Calculated properties

In the lab, NaNbO3 (Pbcm) shows a smallest direct gap of 4.45 eV (295 K, spectroscopic ellipsometry). antiferroelectric orthorhombic NaNbO3 (Pbcm, #57) (r2SCAN-optimized structure) was studied in mTASK, where its calculated least direct gap equals 3.54 eV.
Measurements on KOH (orthorhombic) find a formation enthalpy of -1.47 eV/atom. KOH (P21/c) was studied in HSE06, where its energy of formation equals -1.35 eV per atom.